Computed values

At the r2SCAN meta-GGA level, CH6N2 in P21/c shows a band gap E_g neglecting spin-orbit coupling (r2SCAN) of 4.37 eV.

According to r2SCAN meta-GGA, C14H20ClN in P2_1, No. 4 has a band gap E_g neglecting spin-orbit coupling (r2SCAN) of 4.37 eV.

According to r2SCAN meta-GGA, Cs2KGaP2 (cesium potassium gallium phosphide) in Ibam, No. 72 has a band gap E_g neglecting spin-orbit coupling (r2SCAN) of 1.50 eV.

According to r2SCAN meta-GGA, Ba2H2O in Ibam, No. 72 has a band gap E_g neglecting spin-orbit coupling (r2SCAN) of 2.81 eV.

At the r2SCAN meta-GGA level, ZnTe (zinc telluride) in Pmmn, No. 59 shows a band gap E_g neglecting spin-orbit coupling (r2SCAN) of 1.69 eV. As measured, ZnTe (F-43m) has a band gap of 2.26 eV.

At the r2SCAN meta-GGA level, Li4Ce3Se8 (lithium cerium selenide) in R-3m, No. 166 shows a band gap E_g neglecting spin-orbit coupling (r2SCAN) of 0.92 eV.

At the r2SCAN meta-GGA level, C16H16O6 in P-1, No. 2 shows a band gap E_g neglecting spin-orbit coupling (r2SCAN) of 3.12 eV.

According to r2SCAN meta-GGA, B4Cd3O12Zn3 in R3, No. 146 has a band gap E_g neglecting spin-orbit coupling (r2SCAN) of 2.62 eV.

According to r2SCAN meta-GGA, BaPbCl4 (barium lead chloride) in P4/mmm, No. 123 has a band gap E_g neglecting spin-orbit coupling (r2SCAN) of 3.68 eV.

At the r2SCAN meta-GGA level, Ca7GeN6 in Pbcn, No. 60 shows a band gap E_g neglecting spin-orbit coupling (r2SCAN) of 2.24 eV.

According to r2SCAN meta-GGA, KSn2Cl5 (potassium tin chloride) in I4/mcm, No. 140 has a band gap E_g neglecting spin-orbit coupling (r2SCAN) of 3.18 eV.

At the r2SCAN meta-GGA level, LaIrSi (lanthanum iridium silicide) in P4/nmm, No. 129 shows a band gap E_g neglecting spin-orbit coupling (r2SCAN) of 0.17 eV. When LaIrSi (P213) is measured, the band gap is 0 eV (a metal, no gap).

At the r2SCAN meta-GGA level, C5H4O4N2 in P2_1, No. 4 shows a band gap E_g neglecting spin-orbit coupling (r2SCAN) of 2.07 eV.

At the r2SCAN meta-GGA level, BiCuS2 (bismuth copper sulfide) in Pm, No. 6 shows a band gap E_g neglecting spin-orbit coupling (r2SCAN) of 0.41 eV. Measurements on BiCuS2 (Pnma) find a band gap of 1.65 eV.

At the r2SCAN meta-GGA level, CsAcMo2O8 in P-3m1 shows a band gap E_g neglecting spin-orbit coupling (r2SCAN) of 4.74 eV.

At the r2SCAN meta-GGA level, Sr2ScGaTe5 (strontium scandium gallium telluride) in Cmc2_1, No. 36 shows a band gap E_g neglecting spin-orbit coupling (r2SCAN) of 0.97 eV.

According to r2SCAN meta-GGA, C16H15NO4S in P-1, No. 2 has a band gap E_g neglecting spin-orbit coupling (r2SCAN) of 3.18 eV.

At the r2SCAN meta-GGA level, Lu3AuO6 in P-1 shows a band gap E_g neglecting spin-orbit coupling (r2SCAN) of 2.17 eV.

According to r2SCAN meta-GGA, C17H16Cl2N2 in P-1, No. 2 has a band gap E_g neglecting spin-orbit coupling (r2SCAN) of 3.22 eV.

According to r2SCAN meta-GGA, Ca6Cl3NP2 in C2/m, No. 12 has a band gap E_g neglecting spin-orbit coupling (r2SCAN) of 2.04 eV.

At the r2SCAN meta-GGA level, CdIn6Cl8 (cadmium indium chloride) in R-3, No. 148 shows a band gap E_g neglecting spin-orbit coupling (r2SCAN) of 2.81 eV.

At the r2SCAN meta-GGA level, Cd3BeTe4 in P-43m shows a band gap E_g neglecting spin-orbit coupling (r2SCAN) of 1.75 eV.

At the r2SCAN meta-GGA level, Tl3Ge2Br2Cl5 in I4/mmm shows a band gap E_g neglecting spin-orbit coupling (r2SCAN) of 1.32 eV.

At the r2SCAN meta-GGA level, AlIrBr6 (aluminum iridium bromide) in C2, No. 5 shows a band gap E_g neglecting spin-orbit coupling (r2SCAN) of 2.18 eV.